Computed values

Sn2Os (Fm-3m) was studied in DFT (PBE), where its volume equals 22.1 Å³ per atom.
Within r²SCAN+rVV10, LuTeF (Pnma) is found to have a formation energy of -2.81 eV/atom.
Within DFT (r2SCAN), alpha-TiO is found to have a crystal density of 4.95 g/cm^3, a cohesive energy (E_coh) of 6.51 eV/atom and a N(EF) of 0.118 per eV per atom. Experimentally, TiO (C2/m) has a density of 4.93 g/cm³ (α, monoclinic, theoretical density). Experimentally, TiO (cubic, Fm-3m) has a cohesive energy of 6.4335 eV per atom (0 K).
Within hybrid DFT (HSE06), BaAl2Se2S2 (C2) is found to have a net magnetic moment μ of 0.00 μB/atom.
Within r²SCAN+rVV10, CoRbCl3 (P4/mmm) is found to have a volume of 22.9 Å³ per atom.
Mn3Cu2O8 (C2/m) (compare: mixture) was studied in DFT (LDA), where its calculated LDA band gap equals 0.00 eV.
Within r²SCAN+D4, C2NSCl2F (P212121) is found to have a net magnetic moment μ of 0.00 μB/atom.
CoY (Pm-3m) (spin-paired calculation) was studied in DFT (r2SCAN), where its formation energy equals 0.07 eV/atom.
BaMg2Sb2 (I4/mmm) was studied in hybrid DFT (HSE06), where its calculated smallest valence-to-conduction band separation at the same k-point equals 1.20 eV.
MnCuF4 (P21/c) was studied in r²SCAN+U, where its crystal density equals 4.38 g/cm^3 and its formation energy ΔEcp relative to the most competing phases equals -3 meV per atom.
Ni2O3 (C2/m) was studied in r²SCAN+U, where its formation energy equals -0.87 eV/atom. When Ni2O3 (phase not stated) is measured, the formation enthalpy is -489.5 kJ/mol.
rutile-type ZrO2 was studied in DFT (PBE), where its volume equals 13.1 Å³ per atom. In the lab, ZrO2 (P21/c) shows a volume of 11.72 Å³/atom (diffraction).
Within DFT (PBEsol), ZrNbCo4 (F-43m) is found to have a volume of 12.7 Å³ per atom.
Within r²SCAN+rVV10, EuB2O3F2 (P63cm) (remark: the magnetic order is undecided) is found to have a net magnetic moment μ of 0.88 μB/atom.
RhOF (Pmmn) was studied in r²SCAN+D4, where its formation energy equals -1.26 eV/atom.
Within DFT (r2SCAN), CrMnTlTe2 (I-4m2) is found to have a crystal density of 6.64 g/cm^3 and a cohesive energy (E_coh) of 3.08 eV/atom.
FeHgI4 (I-4) was studied in r²SCAN+U+rVV10, where its formation energy equals -0.36 eV/atom.
ThFe8Al4 (I4/mmm) (double counting: fixed, kelvin: 600) was studied in PBEsol+DMFT at 600 K with a fixed double counting, paramagnetic, where its PM-state E_gap (DMFT) equals 0.0 eV, its m*/m_band (DMFT) equals 3.0, its DMFT Sommerfeld coefficient per mole of formula units equals 224.4 mJ/(mol K²), its largest PM-state long-lived site magnetic moment along one axis calculated with DMFT equals 1.5 μ_B and its largest unscreened (instantaneous) local moment along one axis within DMFT equals 2.21 μ_B.
BS (P-3m1) was studied in hybrid DFT (HSE06), where its formation energy equals -0.47 eV/atom.
Within r²SCAN+U, ReMnCl6 (R3) is found to have a calculated VBM–CBM gap of 1.92 eV.
Within DFT (r2SCAN), BiIn2Au3 (P63mc) is found to have a net magnetic moment μ of 0.00 μB/atom.
CsPt2Se3 (R-3m) was studied in r²SCAN+rVV10, where its crystal density equals 7.55 g/cm^3, its formation energy ΔEcp relative to the most competing phases equals -33 meV per atom and its cohesive energy (E_coh) equals 4.28 eV/atom.
ReF4 (P2/c) was studied in r²SCAN+rVV10, where its formation energy equals -2.13 eV/atom.
V5Ge3C (P63/mcm) was studied in DFT (r2SCAN), where its crystal density equals 7.04 g/cm^3, its formation energy ΔEcp relative to the most competing phases equals 21 meV per atom, its cohesive energy (E_coh) equals 5.20 eV/atom and its N(EF) equals 0.60 per eV per atom.